DFT results

formula  space group  system  functional  theoretical band gap [eV]  expt.
orthorhombic AlScO<sub>2</sub>Cl<sub>2</sub>  Pmm2, no. 25  -  rVV10  3.8  -
TaVSi2As2  P4mm  -  MN12-SX  0.0  -
CdPbF6  R-3  +1.5% biaxial strain in the (0001) plane  DD-RSH-CAM  7.6  -
Lu2Se3  R-3c  -  DFT (PBEsol)  1.8  -
orthorhombic CuGeTe  Pmn2<sub>1</sub>, no. 31  -  hybrid DFT (HSE06)  0.0  -
Pb₆SeSTe₄  C2/m, No. 12  -  optB88-vdW  0.7  -
rhombohedral AlSiP  R3m, no. 160  -  hybrid DFT (HSE06)  1.8  -
trigonal SnSi<sub>3</sub>  P-3m1, no. 164  +1.5% uniaxial strain along [0001]  DFT (PBEsol)  0.0  -
rhombohedral GaAsO<sub>3</sub>  R3m, no. 160  -  HLE16  3.2  -
monoclinic SnGeSi  C2/m, no. 12  -2.4% biaxial strain in the (100) plane, other dimensions held  DFT (PBEsol)  0.0  -
rhombohedral AlAgS<sub>2</sub>  R-3m, no. 166  -  DD-r²SCANH  3.0  AlAgS2 (chalcopyrite, I-42d): band gap 3.13 eV
rhombohedral AlY<sub>3</sub>N<sub>4</sub>  R3m, no. 160  -  HISS  3.3  -
MgAuZn  Pm  on the lattice of MgRhZn  DFT (r2SCAN)  0.0  -
cubic AlAuHf  F-43m, no. 216  -  GW (G0W0@r²SCAN)  1.0  -
Pb2SSe  R-3m  -  DFT (PBEsol)  0.2  PbS0.5Se0.5 (alloy, Fm-3m): band gap 0.33 eV (300 K)
HfZrN2  P4/mmm  -  hybrid DFT (HSE06)  0.0  -
rhombohedral Sn<sub>2</sub>Si<sub>7</sub>C  R3m, no. 160  +1.5% biaxial strain in the (0001) plane  hybrid DFT (HSE06)  0.0  -
PbTe  P63/mmc  +1.6% uniaxial strain along [11-20]  DFT (r2SCAN)  0.3  unstrained PbTe (Fm-3m): band gap 0.31 eV (direct)
NaTaOCl4  C2  -  DFT (PBEsol)  2.7  -
orthorhombic In<sub>2</sub>ZrY<sub>2</sub>  Immm, no. 71  -  AM05  0.0  -
chalcopyrite ZnSnP2  I-42d  +2.4% biaxial strain in the (100) plane  DFT (PBEsol)  0.5  unstrained ZnSnP2 (I-42d): band gap 1.45 eV (298 K)
cubic CoVSi  F-43m, no. 216  -  hybrid DFT (HSE06)  1.5  -
tetragonal CuCd<sub>2</sub>  P4/mmm, no. 123  -  r²SCAN+SOC  0.0  -
YInGe2O7  C2  +2% biaxial strain in the (001) plane  HISS  5.6  -
orthorhombic WVNbSi<sub>6</sub>  Fmm2, no. 42  -  optB88-vdW  0.0  -
tetragonal AlSc<sub>2</sub>N<sub>3</sub>  I4/mmm, no. 139  +2.25% uniaxial strain along [001]  PBE0-1/3  2.7  -
rhombohedral HgZn<sub>6</sub>Se<sub>3</sub>Te<sub>4</sub>  R3m, no. 160  on the lattice of Cd6HgSe3Te4  DFT (PBEsol)  0.0  -
monoclinic Sn<sub>2</sub>Pb<sub>2</sub>Se<sub>2</sub>STe  Cm, no. 8  -  hybrid DFT (HSE06)  0.5  -
tetragonal GaIn<sub>2</sub>P<sub>3</sub>  I-4m2, no. 119  at 4 GPa  evGW@r²SCAN  2.1  -
ScZn2  P6/mmm  -1% biaxial strain in the (0001) plane  DFT (LDA)  0.0  -
triclinic Hf<sub>3</sub>STe<sub>2</sub>Se<sub>3</sub>  P1, no. 1  -  HSE06+D3(BJ)  0.8  -
rhombohedral AlIn<sub>2</sub>Sc<sub>2</sub>N<sub>5</sub>  R3m, no. 160  -  DFT (LDA)  1.7  -